Compound; Symmetry; System; Theory; Remark; Result; observed
ordered Zr0.5Ti0.5O2; P4/nbm; -; r2SCAN; doubtful; hole eff. mass (directional harmonic avg.) 2.941 m_0; -
AgBiF4; Cmmm; -; RPBE; -; ΔEf -1.97 eV atom⁻¹; -
HfMoN2; P-3m1; P-3m1 order with 8% unlike pairs; PBEsol; -; atomic volume 10.7 Å3/atom; -
ZrWCu6; Pmm2; -; MACE-MPA-0 (machine-learned potential); -; ΔEf 0.11 eV atom⁻¹; -
Ge2MoCrTe6; -; two-dimensional crystal, +1% in-plane uniaxial strain perpendicular to the shortest lattice vector; PBE; -; total magnetic moment per atom 0.60 μB per atom; -
TaN; P-62m; -2% biaxial strain in the (0001) plane; PBEsol; -; relative change in the (0001) interplanar spacing 1.088 %; -
ordered Ga0.75Al0.25N; Pm; +2.4% axial strain in the [010] direction; PBEsol; -; "maximum distance from N to its first-shell neighbors 1.964 Å; mean lateral strain ε_lat -0.595 %"; -
ZrSiS4; R-3m; -; PBE; -; electronic density of states near the Fermi level (within about 0.2 eV) 0.479 states/eV per atom; -
stannite Cu2CoSnSe4; -; +1.2% biaxial strain parallel to (110); PBEsol; -; total magnetic moment per atom 0.31 μB per atom; -
Li2BiSbO6; R3; (0001) plane strained biaxially by +1.6%, remaining dimensions unchanged; PET-OMAD-S (machine-learned potential); -; "E_strained − E_unstrained 4.964 meV per atom; mean in-plane stress (negative in compression) 4.113 GPa"; -
PbAl2TiO6; P-3m1; -; PBE+D3(BJ); -; electronic density of states near the Fermi level (within about 0.2 eV) 0.424 states/eV per atom; -
TiO2; P42/nmc; -; r2SCAN; doubtful: the cell is unstable against strain in DFT; "c11 277.5 GPa; c12 362.2 GPa; c13 65.81 GPa; c33 172.0 GPa; c44 -136.9 GPa"; -
ScAlO3; R32; +1% axial strain in the [0001] direction; PBEsol; -; atomic volume 10.1 Å3/atom; unstrained ScAlO3 (Pnma): volume = 9.30 Å³/atom (293 K, diffraction)
ordered Ge0.2Si0.8C; Cm; under 4 GPa; PBE; -; hole eff. mass (directional harmonic avg.) 0.473 m_0; -
In2PAs; P-4m2; +1.5% uniaxial strain along [001]; PBEsol; without LO-TO splitting; highest optical phonon frequency at Γ 292 1/cm; -
Ga4TeSeS2; P3m1; -; PET-OMat-S+D3(BJ) (machine-learned potential); without LO-TO splitting; highest optical phonon frequency at Γ 324 1/cm; -